First-principles data

alpha-UH2O4 / GGA-PBEsol / average volume per atom 10 Å3/atom [measured: UH2O4 (Pbca): volume 12.59 Å³/atom (diffraction)]
Mo2Ni (I4/mcm), +0.8% biaxial strain in the (001) plane / SOGGA / average volume per atom 14 Å3/atom
CsBS2 (Immm) / GGA-PBEsol / average volume per atom 25 Å3/atom
C5H6N2O5 (P-1), -1.2% biaxial strain in the (001) plane / r²SCAN+D3(BJ) / average volume per atom 9 Å3/atom [measured: unstrained C5H6N2O5 (P-1): volume 9.51 Å³/atom (298 K, diffraction)]
NaScAg2Cl6 (R3), under 6 GPa / optPBE-vdW / average volume per atom 21 Å3/atom
LiAuBr2 (R-3m) / r²SCAN / average volume per atom 26 Å3/atom
Cd3HgZn4Se8 (R3m), under 4.5 GPa / SevenNet-0 (machine-learned potential) / average volume per atom 25 Å3/atom
SnSi2O6 (C222) / GGA-PBEsol / average volume per atom 16 Å3/atom
Ti8Fe6CoIr (I4/mmm) / r²SCAN+rVV10 (remark: doubtful) / average volume per atom 13 Å3/atom
TiPt5P (P4/mmm) / GGA-PBEsol / average volume per atom 15 Å3/atom
InCuS (R-3m) / r²SCAN / average volume per atom 22 Å3/atom
TaCo (Pmma) / HSE / average volume per atom 14 Å3/atom
CsOsBr6 (R-3m), under 4 GPa / GGA-PBEsol (remark: doubtful) / average volume per atom 29 Å3/atom
Th2NiSnN2As2 (P-4m2) / MACE-MPA-0 (machine-learned potential) / average volume per atom 19 Å3/atom
Y3Cu3AlIn2 (Amm2), ordered Amm2 structure with 67% unlike-atom pairs / GGA-PBEsol / average volume per atom 20 Å3/atom
Pb2CGe (R3m), -1.5% [0001] uniaxial strain / PET-OMat-S (machine-learned potential) / average volume per atom 26 Å3/atom
ZnAs2Te (R3m) / PET-MAD-S 1.6+D3(BJ) (machine-learned potential) / average volume per atom 25 Å3/atom
purple plague (AuAl2) / GGA-PBEsol / average volume per atom 18 Å3/atom [measured: volume 18.00 Å³/atom (diffraction)]
PuMg2 (Fd-3m) / GGA-PBEsol / average volume per atom 25 Å3/atom
SnGe13Si2 (P3m1) / GFN1-xTB (tight binding) / average volume per atom 24 Å3/atom
SrLuFe2O5 (P4/mmm) / PET-OMat-S (machine-learned potential) / average volume per atom 13 Å3/atom
chalcopyrite lithium gallium telluride / GGA-PBEsol / average volume per atom 29 Å3/atom
In5GaP3Sb3 (P3m1) / r²SCAN / average volume per atom 29 Å3/atom
Sn5SSe4 (C2/m), under 6 GPa / WC / average volume per atom 24 Å3/atom